{"compound": "Ca2W2O7", "space_group": "I4_1/a, No. 88", "method": "r²SCAN+U", "volume [Å³ per atom]": 12.7}
{"compound": "Cu2Mo2O5", "space_group": "Pmma, No. 51", "method": "r2SCAN", "volume [Å³ per atom]": 12.8}
{"compound": "CaCu2(BO3)2", "space_group": "I-42m, No. 121", "method": "r²SCAN+U", "volume [Å³ per atom]": 11.4}
{"compound": "BaAcMgNbO6", "space_group": "F-43m, No. 216", "method": "r2SCAN", "volume [Å³ per atom]": 13.3}
{"compound": "AcTiO3", "space_group": "Pm-3m, No. 221", "method": "r2SCAN", "volume [Å³ per atom]": 12.8}
{"compound": "Sr2Zn2TiN4", "space_group": "P-1", "method": "r2SCAN", "volume [Å³ per atom]": 15.2}
{"compound": "Zn5Co2O8", "space_group": "R3m", "method": "r²SCAN+U", "volume [Å³ per atom]": 11.2}
{"compound": "Sr3GdAl8O16", "space_group": "P2_1, No. 4", "method": "r2SCAN", "volume [Å³ per atom]": 13.8}
{"compound": "Hf2GeN4", "space_group": "Pmma, No. 51", "method": "r2SCAN", "volume [Å³ per atom]": 12.2}
{"compound": "Hf4Pd", "space_group": "I4/mmm, No. 139", "method": "PBEsol", "volume [Å³ per atom]": 19.9}
{"compound": "CsCe2Cl6", "space_group": "C2", "method": "r²SCAN+U", "volume [Å³ per atom]": 36.2}
{"compound": "Li6TiSi", "space_group": "P4/nmm, No. 129", "method": "r2SCAN", "volume [Å³ per atom]": 17.5}
{"compound": "CrGe3", "space_group": "Cmmm, No. 65", "method": "r2SCAN", "volume [Å³ per atom]": 20.4}
{"compound": "AlPO4", "space_group": "P222_1, No. 17", "method": "r2SCAN", "volume [Å³ per atom]": 14.3, "lab value": "AlPO4 (P3221): volume = 12.88 Å³/atom (298 K, diffraction)"}
{"compound": "PdIn2SiSe6", "space_group": "P-1, No. 2", "method": "r²SCAN+rVV10", "volume [Å³ per atom]": 25.1}
{"compound": "1T-SnSe2", "space_group": "P-3m1", "method": "r²SCAN+rVV10", "volume [Å³ per atom]": 26.3, "lab value": "volume = 25.73 Å³/atom (diffraction)"}
{"compound": "Ag2CuSbO4", "space_group": "P-1, No. 2", "method": "r²SCAN+rVV10", "volume [Å³ per atom]": 13.5}
{"compound": "Ag2GaBO4", "space_group": "P-1, No. 2", "method": "r2SCAN", "volume [Å³ per atom]": 11.4}
{"compound": "InGeF7", "space_group": "P2_1, No. 4", "system": "without spin polarization", "method": "r²SCAN+U+rVV10", "volume [Å³ per atom]": 11.9}
{"compound": "Fe8Ge2Si9", "space_group": "P4/mmm, No. 123", "method": "r2SCAN", "volume [Å³ per atom]": 11.6}
{"compound": "Hf2PNS", "space_group": "R-3m, No. 166", "method": "r²SCAN+rVV10", "volume [Å³ per atom]": 17.5}
{"compound": "CuGaGeP3", "space_group": "P1, No. 1", "method": "r²SCAN+rVV10", "volume [Å³ per atom]": 18.6}
{"compound": "Ti2Mn", "space_group": "I4/mmm, No. 139", "method": "r2SCAN", "volume [Å³ per atom]": 14.7}
{"compound": "SrRu2Si", "space_group": "Cmcm", "method": "r2SCAN", "volume [Å³ per atom]": 19.1}